{"compound": "YbPt2Sb", "space_group": "P63/mmc", "method": "PBE", "magnetization M [Bohr magnetons per atom]": 0.00}
{"compound": "Rb₈As₂Te₉", "space_group": "P-1, No. 2", "method": "r2SCAN+rVV10", "magnetization M [Bohr magnetons per atom]": 0.00}
{"compound": "RbYTe₄", "space_group": "P4/nbm, No. 125", "method": "r2SCAN+rVV10", "formation enthalpy [eV atom⁻¹]": -1.11}
{"compound": "lanthanum monobromide", "space_group": "P-3m1, No. 164", "method": "vdW-DF-cx", "formation enthalpy [eV atom⁻¹]": -1.22}
{"compound": "IrCuB", "space_group": "Fdd2", "method": "PBE", "B0 [GPa]": 192}
{"compound": "SbTeF", "space_group": "Amm2", "method": "r2SCAN+D4", "magnetization M [Bohr magnetons per atom]": 0.00}
{"compound": "BeAlBS4", "space_group": "Pnma", "method": "r2SCANh", "computed band gap [eV]": 3.56}
{"compound": "NaCrVF₆", "space_group": "R3, No. 146", "method": "r2SCAN", "ρ_calc [g/cm3]": 3.47, "energy relative to the most stable decomposition products [meV atom⁻¹]": 19, "cohesion energy [eV atom⁻¹]": 4.68}
{"compound": "SrCaCdN2", "space_group": "P3m1", "method": "r2SCAN", "mean atomic volume [Å³ per atom]": 17.3}
{"compound": "Ca3Bi6Te2Cl8", "space_group": "C2/m", "system": "no spin", "method": "r2SCAN+rVV10", "mean atomic volume [Å³ per atom]": 31.5}
{"compound": "Rb3VO4", "space_group": "Cmc21", "system": "no spin", "method": "PBE", "formation enthalpy [eV atom⁻¹]": -2.13}
{"compound": "Ba₂BiAt", "space_group": "R-3m, No. 166", "method": "HSE06", "computed band gap [eV]": 1.44}
{"compound": "Pt₂TiSi", "space_group": "Cmcm, No. 63", "system": "ISPIN = 1", "method": "r2SCAN", "formation enthalpy [eV atom⁻¹]": -0.94}
{"compound": "Ni₅Rh₄Pt", "space_group": "I4₁/a, No. 88", "method": "r2SCAN", "ρ_calc [g/cm3]": 11.87, "energy relative to the most stable decomposition products [meV atom⁻¹]": 28, "cohesion energy [eV atom⁻¹]": 5.08, "electronic DOS g(EF) [per eV per atom]": 1.08}
{"compound": "La₂MnNbO₆", "space_group": "P2₁/c, No. 14", "method": "r2SCAN+U", "largest local moment [Bohr magnetons]": 4.18, "saturation magnetization [T]": 0.35, "energy by which FM order is favored over the best competing order [meV per magnetic atom]": 16}
{"compound": "NbI3", "space_group": "Pmmn", "method": "r2SCAN+D4", "ρ_calc [g/cm3]": 5.29, "energy relative to the most stable decomposition products [meV atom⁻¹]": 12, "electronic DOS g(EF) [per eV per atom]": 0.00}
{"compound": "Cs₂PdP₂", "space_group": "Cmcm, No. 63", "method": "PBE", "magnetization M [Bohr magnetons per atom]": 0.00}
{"compound": "chlorothionite (K₂Cu(SO₄)Cl₂)", "method": "r2SCAN", "ρ_calc [g/cm3]": 2.66, "energy relative to the most stable decomposition products [meV atom⁻¹]": -21, "cohesion energy [eV atom⁻¹]": 3.93, "measured": "density = 2.67 g/cm³ (chlorothionite, synthetic, specific gravity)"}
{"compound": "Ba₂BiPaO₆", "space_group": "R-3, No. 148", "method": "HSE06", "computed smallest direct band-gap energy Eg,dir [eV]": 4.14}
{"compound": "K₂PuCl₆", "space_group": "C2/m, No. 12", "method": "r2SCAN+rVV10", "computed smallest direct band-gap energy Eg,dir [eV]": 1.25}
{"compound": "Ba₂GdSbO₆", "space_group": "Fm-3m, No. 225", "method": "PBE", "formation enthalpy [eV atom⁻¹]": -2.62}
{"compound": "ordered In₀.₇₅Ga₀.₂₅P", "space_group": "I-42m, No. 121", "method": "r2SCAN", "shear modulus [GPa]": 39, "modulus of elasticity [GPa]": 99}
{"compound": "BaAl₄S₇", "space_group": "Cmm2, No. 35", "method": "r2SCANh", "mean atomic volume [Å³ per atom]": 22.4, "measured": "BaAl4S7 (Pmn21): volume = 22.61 Å³/atom (293 K, diffraction)"}
{"compound": "LuAsTe", "space_group": "Pnma, No. 62", "method": "r2SCAN", "ρ_calc [g/cm3]": 8.64, "cohesion energy [eV atom⁻¹]": 4.37}